First-principles data

Calculations on hafnium zirconium nitride (HfZr5N6) [P-6m2] (+2.4% biaxial strain in the (10-10) plane) with DFT-r2SCAN yield a unit-cell edge length c of 16.83 Å, a mass density of 8.017 g/cm3, a nearest-neighbor distance averaged over all atoms of 2.279 Å, a shortest Hf nearest-neighbour distance of 2.256 Å, a longest Hf–X distance (X = first-shell neighbor) of 2.311 Å and a lattice strain Δd/d0 of the (10-10) planes of -1.227 %.

With DFT-PBE, we obtain for copper bismuth telluride (CuBiTe2) [R3m] (at 3 GPa) a density of states within about 0.2 eV of the Fermi energy of 0.361 states/eV per atom and an average vF of 4.287 10⁵ m/s.

With r2SCANh, we obtain for Ruddlesden-Popper Sr2ZrO4 a theoretical minimum vertical band gap of 4.744 eV.

With PET-OMAD-S (machine-learned potential), we obtain for MoRu11 [R32] (+1% uniaxial strain along [1-100]) a strain energy per atom of 1.872 meV/atom and a σ (uniaxial, tension positive) of 4.421 GPa.

Calculations on Ru2SnSi [P-6m2] with DFT-PBEsol yield a mass density of 8.352 g/cm3, a nearest-neighbor distance averaged over all atoms of 2.572 Å, a cell length a of 5.447 Å, a unit-cell edge length c of 8.100 Å and an average nearest-neighbor distance at the 10-coordinate Ru site of 2.660 Å.

Calculations on the Ag-Li-Sn compound Ag3Li3Sn2 [Pmm2] with PBE+SOC (remark: doubtful) yield a density of states within about 0.2 eV of the Fermi energy of 0.274 states/eV per atom.

Calculations on M'-YTaO4 with BLYP yield a mean atomic volume of 13 Å3/atom. In experiments on it, the volume is 12.25 Å³/atom (diffraction).

With DFT-PBE, we obtain for CdIn4As4Se [R3m] a lowest Γ-point phonon frequency excluding acoustic modes (imaginary reported as negative) of 28.70 cm-1.